First-principles data

1. SnMoS2Se2 (space group Cm): LDA density of electronic states g(E) within roughly 0.2 eV on either side of the Fermi level 0.354 states/eV per atom
2. ScTaO4 (space group I-4m2): vdW-DF2 ΔEf -3.54 eV per atom
3. MoReTe4 (space group Cm), -1.5% [010] uniaxial strain: LDA density of electronic states g(E) within roughly 0.2 eV on either side of the Fermi level 0.401 states/eV per atom
4. Pb2TiSnO6 (space group Pmm2), ε_biax = +1% in the (100) plane: MACE-MPA-0 (machine-learned potential) strain energy 1.408 meV/atom, average of the two in-plane principal stresses (tension taken as positive) 1.584 GPa
5. ordered W0.75Mo0.25Si2 (space group C2/m): LDA density of electronic states g(E) within roughly 0.4 eV on either side of the Fermi level 0.130 states/eV per atom
6. Hf2Zr3Pb (space group P-6m2): PET-OMat-S (machine-learned potential) lowest zone-centre optic mode frequency (negative when imaginary) 34.62 cm^-1
7. ScCuMn2S4 (space group P4/mmm), external pressure of 2 GPa: MACE-MPA-0 (machine-learned potential) volume per atom 15.9 Å3/atom
8. MnOsPtGa (space group R3m): PET-OMat-S (machine-learned potential) volume per atom 14.4 Å3/atom
9. Cs2RbVF7 (space group P4/mbm): PBE+U unit-cell edge length a 8.563 Å, lattice constant c 6.280 Å
10. fluorite MgF2 (space group Fm-3m): PBE εs 10.8 [expt.: MgF2 (phase not stated): static permittivity = 5.5 (at radar frequencies)]
11. Mg3Mn2O7 (space group Cmc21): PBE+U maximum local spin moment 3.140 μ_B
12. CsKMoF6 (space group F-43m): PBE density of electronic states g(E) within roughly 0.2 eV on either side of the Fermi level 0.819 states/eV per atom, DOS spin polarization near EF 100 %, maximum local spin moment 1.038 μ_B
13. ordered Si0.5Ge0.25Sn0.25 (space group P-4m2), ε_biax = +0.5% in the (110) plane: r2SCAN (remark: without LO-TO splitting) highest phonon wavenumber at q = 0 (without LO–TO splitting) 379 cm^-1
14. In2AlGaO6 (space group R3), ε_biax = -3% in the (0001) plane: PBE+D3 electron effective mass m* 0.23 m₀
15. ordered In0.5Al0.5Sb (space group Cm): PBEsol density of electronic states g(E) within roughly 0.4 eV on either side of the Fermi level 0.521 states/eV per atom
16. Cd3S2Se (space group P3m1), ε_biax = +1.5% in the (0001) plane: PET-OMAD-S (machine-learned potential) strain energy 3.366 meV/atom, average of the two in-plane principal stresses (tension taken as positive) 1.341 GPa
17. Ba3Sn2TiO9 (space group P4/mmm): HSE06 calculated minimum vertical band gap 3.264 eV
18. Nb2Ti2CN (space group Pm): MS2 calculated Eg 0.00 eV
19. YIn3N4 (space group R-3m): r2SCAN lowest zone-centre optic mode frequency (negative when imaginary) 85.84 cm^-1
20. Al3As2Sb (space group C2221): PET-OMat-S+D3(BJ) (machine-learned potential) G_VRH 35.43 GPa, VRH-averaged elastic modulus E 90.19 GPa, frequency of the highest optical mode at Γ in the computed cell 375.1 cm^-1, energy relative to the ordered I-4m2 structure -7.444 meV/atom, polycrystalline Poisson's ratio ν (Hill average) 0.273, Vickers hardness (empirical model) 5.349 GPa
21. B2 CoFe (space group Pm-3m): TPSS (remark: doubtful) average Fermi velocity 3.720 10⁵ m/s
22. InTaS2Se2 (space group Pm), +0.5% biaxial strain in the (100) plane: LDA strain energy 0.233 meV/atom, average of the two in-plane principal stresses (tension taken as positive) 0.390 GPa
23. NaTiNBr (space group R3m), ε_biax = +2% in the (11-20) plane: PBE density of electronic states g(E) within roughly 0.2 eV on either side of the Fermi level 0.323 states/eV per atom, average Fermi velocity 1.823 10⁵ m/s, DOS spin polarization near EF 60.37 %, maximum local spin moment 1.036 μ_B
24. ordered Ge0.125Si0.875 (space group P-43m), ε_biax = -0.75% in the (001) plane: GFN1-xTB (tight binding) strain energy 1.026 meV/atom, average of the two in-plane principal stresses (tension taken as positive) -0.993 GPa
25. Sr4Bi3 (space group I-43d), +1.2% [111] uniaxial strain: PBE strain energy 0.436 meV/atom, uniaxial stress (+ tensile, − compressive) 0.316 GPa
26. CoNi4Cu5 (space group P-6m2): PBEsol DOS spin polarization near EF -24.35 %, maximum local spin moment 1.601 μ_B
27. Zr2Cd (space group I4/mmm), constrained to the Zr2Ag lattice: LDA density of electronic states g(E) within roughly 0.2 eV on either side of the Fermi level 1.161 states/eV per atom, average Fermi velocity 3.149 10⁵ m/s
28. Ti3V5C4 (space group P3m1): PET-OMat-S (machine-learned potential) ΔEf -0.44 eV per atom
29. Zn6S5Se (space group P3m1): PBEsol+D3 electron effective mass m* 0.15 m₀
30. SrRuO3 (space group I4/mcm), ε_biax = -2.4% in the (001) plane: PW91 calculated Eg 0.00 eV [expt.: unstrained SrRuO3 (Pnma): band gap = 0 eV (a metal, no gap)]
31. PtNi2Al3 (space group Fmm2), -2.4% [100] uniaxial strain: r2SCAN longest Al bond length in the first coordination shell 2.472 Å, mean ε_trans 0.656 %
32. Cd2SeTe (space group P-4m2): PBEsol volume per atom 31.2 Å3/atom